Calculated properties

r2SCAN+rVV10 predicts that NiS2 [Pbca] (no spin) has a mean atomic volume of 16.1 Å^3/atom. As measured, NiS2 (Pa-3) has a volume of 15.24 Å³/atom (135 K, diffraction).

r2SCAN gives NaYSiSe4 [Ama2] a net magnetization of 0.00 μ_B/atom.

r2SCAN predicts that CaOsSi3 [I4mm] has a ΔH_f of -0.42 eV atom⁻¹.

r2SCAN predicts that monoclinic Cs2Cu9Se6 [P2/m] has a net magnetization of 0.00 μ_B/atom.